DFT results

Q: What does r2SCAN+rVV10 give for YFe2CoC (P4/mmm)?
A: The average volume per atom is 13.0 Å³ per atom.

Task: estimate the HSE06+D3(BJ) result for ditungsten trinitride (W₂N₃) (P6₃/mmc, hexagonal) (+3.6% uniaxial deformation along [0001]).
Answer: average volume per atom 11.0 Å³ per atom

Q: What does DFT (PBEsol) give for Cd2Zr3O8 (C2/m)?
A: The average volume per atom is 14.1 Å³ per atom.

Task: estimate the SevenNet-0 (machine-learned potential) result for MnPbSr (P4/nmm, tetragonal) (remark: not the ground state).
Answer: average volume per atom 29.4 Å³ per atom

Q: What does r2SCAN meta-GGA give for GeSb₂Se₂Te₂ (R3̄m, rhombohedral) (under 0.5 GPa pressure)?
A: The average volume per atom is 26.6 Å³ per atom.

Q: What does rVV10 give for germyl chloride (GeH₃Cl) (Cmc2₁, orthorhombic) (-1% (001) biaxial strain)?
A: The average volume per atom is 15.3 Å³ per atom.

Task: estimate the PET-OMat-S (machine-learned potential) result for Al₂Lu₄PdPt (Pmm2, orthorhombic).
Answer: average volume per atom 22.0 Å³ per atom

Q: What does BEEF-vdW give for AlRh₂Ta (P4/mmm, tetragonal) (-3% uniaxial deformation along [110])?
A: The average volume per atom is 14.7 Å³ per atom.

Q: What does MACE-MPA-0 (machine-learned potential) give for MoSi₂Zr₂ (C2/m, monoclinic)?
A: The average volume per atom is 17.6 Å³ per atom.

Q: What does PET-MAD-S 1.6 (machine-learned potential) give for Al₂Ge₄La₂Sr (P1̄, triclinic) (P1̄-type ordering)?
A: The average volume per atom is 23.5 Å³ per atom.

Q: What does DFT (PBEsol) give for Cu2HgTiSe2Te2 (C2)?
A: The average volume per atom is 25.3 Å³ per atom.

Experimentally, MoSi2 (I4/mmm) has a volume of 13.42 Å³/atom (diffraction).
Q: What does vdW-DF3-opt1 give for β-MoSi2 (P6422)?
A: The average volume per atom is 13.5 Å³ per atom.

Q: What does PET-MAD-S 1.6+D3(BJ) (machine-learned potential) give for Al₂Ga₂Li₄S₅Se₃ (P1, triclinic)?
A: The average volume per atom is 20.7 Å³ per atom.

Q: What does r2SCAN meta-GGA give for Be₂F₅K (C2, monoclinic) (-0.5% uniaxial deformation along [001])?
A: The average volume per atom is 12.8 Å³ per atom.

In experiments on unstrained BaCu2O2 (I41/amd), the volume is 16.48 Å³/atom (diffraction).
Task: estimate the r2SCAN meta-GGA result for BaCu₂O₂ (I4₁/amd, tetragonal) (+1.5% (110) biaxial strain).
Answer: average volume per atom 16.6 Å³ per atom

Q: What does MACE-MPA-0+D3(BJ) (machine-learned potential) give for ZnAl2SiN4 (Pm)?
A: The average volume per atom is 10.5 Å³ per atom.